cubic MgNi4Sb [F-43m, cubic]
functional: HSE
computed band-gap energy: 0.00 eV

tetragonal Bi3S3O2 [I4/mmm, tetragonal]
functional: HSE06+D3(BJ)
computed band-gap energy: 0.75 eV

monoclinic NiPSe3 [C2/m, monoclinic]
functional: optB86b-vdW
remark: not the ground state
computed band-gap energy: 0.00 eV
measured: optical gap 1.2 eV

rhombohedral MgZnSeTe [R3m, rhombohedral], +1.6% biaxial strain parallel to (0001), zero out-of-plane strain
functional: PBEsol+D3
computed band-gap energy: 1.40 eV

hexagonal LiO [P-6m2, hexagonal]
functional: GGA-PBEsol
computed band-gap energy: 1.74 eV
measured: LiO (P63/mmc): optical gap 3.0 eV (powder, 295 K, UV/Vis diffuse reflectance)

AlB4P4Sb [I-4]
functional: vdW-DF-cx
computed band-gap energy: 1.11 eV

trigonal RbMgSbI6 [P312, trigonal]
functional: RS-DDH
computed band-gap energy: 3.80 eV

cubic CsRbKP [F-43m, cubic]
functional: r²SCAN
computed band-gap energy: 1.57 eV

monoclinic Si2GeC [C2/m, monoclinic]
functional: DFT-LDA
computed band-gap energy: 0.00 eV

Pb2CdI6 [P-31m], at 1.5 GPa
functional: DFT-LDA
computed band-gap energy: 1.86 eV

tetragonal Pt2PdAl [P4/mbm, tetragonal]
functional: optB88-vdW
computed band-gap energy: 0.00 eV

BeCdGe2As4 [I-4]
functional: HSE
computed band-gap energy: 1.01 eV